Within rev-vdW-DF2, In2MnGeTe5 in P3m1 is found to have a density of 6.420 g/cm³, an average nearest-neighbor distance ⟨d_NN⟩ of 2.872 angstrom, an a-axis lattice constant of 4.192 angstrom, a cell length c of 16.91 angstrom and an average of the 6 shortest interatomic distances from the In site of 3.070 angstrom.

Within GGA-PBEsol, BaSrHfTiO6 in Pmmm (+1.5% uniaxial strain along [001]) is found to have a cell volume per atom of 13 Å^3/atom.

Within PBE+D3(BJ), GaIn3Se2Te2 in P3m1, no. 156 (biaxially strained by -0.8% in the (0001) plane) (remark: doubtful: the gap is so narrow that the bands may be crossed or inverted) is found to have a calculated minimum vertical band gap of 0.141 eV.

GeSi in Pmm2, no. 25 (biaxially strained by +3% in the (001) plane) was studied in PET-MAD-S 1.6 (machine-learned potential), where its lowest optical-branch frequency at the BZ center (negative for an imaginary mode) equals 76.04 1/cm.

CN2Ru3 in Amm2, no. 38 was studied in r²SCAN, where its electronic DOS in a window of about ±0.2 eV centered on the Fermi energy equals 0.597 states/eV per atom.

Ta4NiAl11 in C222 (+2% biaxial strain in the (001) plane, other dimensions held) was studied in GGA-PBE, where its electronic DOS in a window of about ±0.4 eV centered on the Fermi energy equals 0.379 states/eV per atom.

In experiments on unstrained Cu2Se4SnZn (I-4), the band gap is 1.05 eV (single crystal, electrolyte electroreflectance). Within HSE, Cu2Se4SnZn in I-42m, no. 121 (biaxially strained by +0.8% in the (001) plane) is found to have a calculated VBM–CBM gap of 0.6 eV.

AsSc in Fm-3m, no. 225 (at the lattice parameters of HoAs) was studied in GGA-PBE, where its electronic DOS in a window of about ±0.2 eV centered on the Fermi energy equals 0.135 states/eV per atom.

Measurements on P2W (alpha, monoclinic OsGe2-type, C2/m) find a = 8.49, b = 3.162, c = 7.456 Å (single crystal, single-crystal X-ray diffraction, on the paper's own axes). Measurements on unstrained P2W (α, C2/m) find a density of 9.3 g/cm³. monoclinic P2W (biaxially strained by -2% in the (100) plane) was studied in GGA-PBEsol, where its a-axis lattice constant equals 8.498 angstrom, its lattice constant b equals 3.086 angstrom, its cell length c equals 7.304 angstrom, its density equals 9.681 g/cm³, its average nearest-neighbor distance ⟨d_NN⟩ equals 2.367 angstrom and its min. P–1NN distance equals 2.186 angstrom.

As measured, GaLi (Fd-3m) has a formation enthalpy of -69 kJ/mol (by direct reaction calorimetry). B32 GaLi was studied in DFT-LDA, where its formation energy equals -0.4 eV/atom.

Within GGA-PBE, CsFeS2 in Immm, no. 71 (ε_biax = +3% in the (001) plane, all other strains zero) is found to have a largest local magnetic moment (spin contribution) of 2.905 μB, an energy difference ΔE with respect to the unstrained lattice of 7.940 meV atom⁻¹ and a mean biaxial stress (tension positive) of 1.232 GPa.

Within GGA-PBE, O2Sn in P42/nmc, no. 137 (remark: doubtful: the cell is unstable against strain in DFT) is found to have an elastic modulus C11 of 237.2 GPa, an elastic modulus C12 of 217.5 GPa, an elastic modulus C13 of 71.72 GPa, an elastic modulus C33 of 191.2 GPa and an elastic modulus C44 of -4.53 GPa.

Within GGA-PBEsol, AsCa2H3O6 in P-62m, no. 189 is found to have a formation energy of -1.7 eV/atom.

Within r²SCAN, C54-Si2Ti is found to have a DOS at E_F of 0.356 states/eV per atom.

Within DFT-LDA, ScInAl2As4 in P3m1 (+0.75% biaxial strain in the (0001) plane) is found to have an out-of-plane strain ε_⊥ for the (0001) orientation of -0.581 %.

FeB-type TiSi in Pnma (+3% uniaxial strain along [010]) was studied in GGA-PBE (remark: without LO-TO splitting), where its highest-frequency Γ mode without LO–TO splitting equals 425 1/cm.

AlAs3Ga2In3P3 in P31c, no. 159 was studied in GGA-PBE, where its formation energy equals -0.3 eV/atom.

Within PBE+D3, an atomically thin sheet of BiClTe (remark: doubtful) is found to have a CBM depth below vacuum of 4.1 eV.

Within GGA-PBE, AgLi in Pm-3m, no. 221 (at the lattice parameters of MgAg) is found to have an electronic DOS in a window of about ±0.2 eV centered on the Fermi energy of 0.296 states/eV per atom, an average band velocity magnitude at E_F of 10.08 10⁵ m/s, a Drude plasma energy ħω_p averaged over directions of 6.742 eV and a ρ_0λ averaged over transport directions of 11.64 10⁻¹⁶ Ω m².

GeNi2Si in Pmn21, no. 31 (biaxially strained by +1% in the (001) plane) was studied in GGA-PBEsol, where its calculated VBM–CBM gap equals 0.0 eV.

Within HSE06@PBE, Y3NbO7 in Cmmm is found to have a calculated minimum vertical band gap of 4.720 eV.

Within HSEsol, an atomically thin sheet of Sc2Se2Te is found to have a calculated VBM–CBM gap of 1.7 eV.

Cd2SSe in Cm, no. 8 (Cm ordering, 56% unlike pairs) was studied in r²SCAN, where its calculated VBM–CBM gap equals 1.3 eV.

Within GGA-PBE, Mo3Ti in Fm-3m, no. 225 is found to have a density of 8.856 g/cm³, an average nearest-neighbor distance ⟨d_NN⟩ of 2.734 angstrom, an a-axis lattice constant of 6.315 angstrom and an average of the 8 shortest interatomic distances from the Ti site of 2.734 angstrom.